Calculated properties

| formula | symmetry | system | method | remark | result | observed |
|---|---|---|---|---|---|---|
| ScIr₂Ga₇ | Fmmm | mercury dopant on a gallium site (Hg_Ga) (4-fold site), on 1 of 21 sublattice sites | r2SCAN+SOC | doubtful: it includes the strain energy of another functional's geometry | substitution energy 0.97 eV | - |
| KLiO | Cmce | (001) surface, 12.8 Å film | r²SCAN | - | electron affinity 1.78 eV | - |
| Sn3PtS8 | R-3m | - | MACE-MPA-0+D3(BJ) (machine-learned potential) | - | bulk modulus 44 GPa | - |
| Co₃PtPd (112̄0) surface | R3m | t_film = 7.9 Å | r²SCAN | - | computed band gap 0.00 eV | - |
| CuAgBrCl₃ | P1 | - | rev-vdW-DF2 | - | volume 23.6 Å³/atom | - |
| Ca₂MgSbBi (010) surface | Cmc2₁ | t_film = 8.7 Å | r²SCAN | - | ionization energy 3.35 eV | - |
| In₂GaP₃ | Pmn2₁ | zinc dopant on a gallium site (Zn_Ga), on 1 of 4 sublattice sites | MS0 | doubtful: it includes the strain energy of another functional's geometry | substitution energy 1.14 eV | - |
| ScNi₄As₂ | P4₂/mnm | - | r2SCAN+SOC | - | computed band gap 0.00 eV | - |
| Ir₂InO₆ | P3̄1m | neutral interstitial indium (Inᵢ), 27-atom host supercell | r²SCAN | - | density of states within about 0.4 eV of the Fermi level 0.391 states/eV per atom; spin polarisation near the Fermi level -27.87 %; net spin moment of the cell 3.986 μB; largest spin moment on one atom 0.491 μB | - |
| MgCdZnS3 | C2 | - | GGA-PBEsol | doubtful: it relaxed to a cell whose proportions differ from the given one's by over 8% | computed widest gap near the Fermi level 1.896 eV; computed gap between filled and empty levels 1.896 eV | - |
| Sc2VO5 | I-4 | Ga substituting for V (4-fold site), 1 in 5 | HSE | - | computed gap between filled and empty levels 0.213 eV; net spin moment of the cell 3 μB; largest spin moment on one atom 0.646 μB | - |
| BiInSe₃ (100) surface | Pnma | t_film = 14.7 Å | HISS | - | computed band gap 1.86 eV | BiInSe3 (alloy, R-3m): band gap 0.85 eV (film, optical) |
| MnFe₅Co₂ (010) surface | Cmm2 | t_film = 7.9 Å | MEAM (force field) | - | surface energy 2.18 J/m2 | - |
| LaZnSbS | R3̄m | hafnium dopant on a lanthanum site (Hf_La), on 1 of 8 sublattice sites | GGA-PBEsol | - | substitution energy 2.32 eV | - |
| Ba6PtS5 | C2/m | neutral Ba vacancy (site 2 of 2), 36-atom cell | HSE | - | computed widest gap near the Fermi level 2.399 eV; computed gap between filled and empty levels 0.063 eV; net spin moment of the cell 2 μB; largest spin moment on one atom 0.699 μB | - |
| TiNi5Cu2 | I4/mmm | (100) surface, 9.0 Å film | GGA-PBEsol | - | density of states within about 0.2 eV of the Fermi level 0.817 states/eV per atom | - |